Calculated properties

Ag₃CsSe₂ (C2/m), Zn_Ag center (next to 6 Ag and 3 Se), 1/18 substitution by mBEEF => theoretical largest spacing between adjacent energy levels near the Fermi level 0.610 eV, theoretical E_LUMO − E_HOMO 0.000 eV
Cd2Hg3Zn3S8 (P-4) by PBEsol+D3 => theoretical largest spacing between adjacent energy levels near the Fermi level 0.796 eV, theoretical E_LUMO − E_HOMO 0.796 eV
In4Ga3Sb7 (Imm2) by HSE06 => theoretical largest spacing between adjacent energy levels near the Fermi level 0.339 eV, theoretical E_LUMO − E_HOMO 0.339 eV
RhSrKH₆ (F4̄3m), v_Rh× center, 36-atom supercell by HSE06 => theoretical largest spacing between adjacent energy levels near the Fermi level 2.766 eV, theoretical E_LUMO − E_HOMO 0.000 eV
MgO (Ibam), neutral H interstitial, 48-atom cell by LAK => theoretical largest spacing between adjacent energy levels near the Fermi level 3.541 eV, theoretical E_LUMO − E_HOMO 0.000 eV; vs measured: undoped MgO (rock-salt, Fm-3m): band gap 8.0 eV (approximate value)
In2SiO5 (P-1), neutral Si interstitial, 32-atom cell by PBEsol => theoretical largest spacing between adjacent energy levels near the Fermi level 0.863 eV, theoretical E_LUMO − E_HOMO 0.863 eV
CdBeSe₂ (P4̄m2), v_Cd× center, 32-atom supercell by TPSS (remark: doubtful: the moment doesn't fit the electron count, so bands are partly filled on this k-mesh) => theoretical largest spacing between adjacent energy levels near the Fermi level 1.493 eV, theoretical E_LUMO − E_HOMO 0.000 eV
titanite-type CaGe₂O₅ (C2/c), As_Ge center (6-fold site), with 12.5% arsenic by r²SCAN => theoretical largest spacing between adjacent energy levels near the Fermi level 2.392 eV, theoretical E_LUMO − E_HOMO 0.000 eV
Ga₂CuAuO₄ (P6̄m2) by PBEsol => theoretical largest spacing between adjacent energy levels near the Fermi level 0.248 eV, theoretical E_LUMO − E_HOMO 0.248 eV
open-framework elemental silicon (Si24) (Cmcm), Pb_Si center (site 3 of 3), 1/60 substitution by GW (G0W0 from PBEsol) => theoretical largest spacing between adjacent energy levels near the Fermi level 0.762 eV, theoretical E_LUMO − E_HOMO 0.762 eV; vs measured: undoped Si (Cmcm): band gap 1.29 eV (powder, optical absorption edge)
Hf2S3Se, neutral Hf vacancy (next to 3 S and 3 Se) in a sheet, 36-atom cell by HSE06 => theoretical largest spacing between adjacent energy levels near the Fermi level 0.927 eV, maximum local spin moment 0.508 Bohr magnetons
wurtzite-stannite CdCu₂SiSe₄, O_Se center (site 2 of 3), 1/16 substitution by DD-RSH-CAM => theoretical largest spacing between adjacent energy levels near the Fermi level 2.003 eV, theoretical E_LUMO − E_HOMO 2.003 eV
NaAu3TiTe4 (P-43m), Se substituting for Te, 25% Se by HSE06 => theoretical largest spacing between adjacent energy levels near the Fermi level 1.182 eV, theoretical E_LUMO − E_HOMO 1.182 eV
ZnMgO₂ (Pmc2₁), Znᵢ× center, 32-atom supercell by HSE06 => theoretical largest spacing between adjacent energy levels near the Fermi level 2.076 eV, theoretical E_LUMO − E_HOMO 1.188 eV; vs measured: Mg0.5Zn0.5O (alloy): band gap 4.5 eV (film, metastable solid solution)
Be₂LiNaP₂ (P3̄m1), v_Na× center, 54-atom supercell by mBEEF => theoretical largest spacing between adjacent energy levels near the Fermi level 2.073 eV, theoretical E_LUMO − E_HOMO 0.000 eV
ilmenite-type nickel titanium oxide, Sn_Ni center, with 12.5% tin by EV93 (remark: not the ground state) => theoretical largest spacing between adjacent energy levels near the Fermi level 1.144 eV, theoretical E_LUMO − E_HOMO 0.000 eV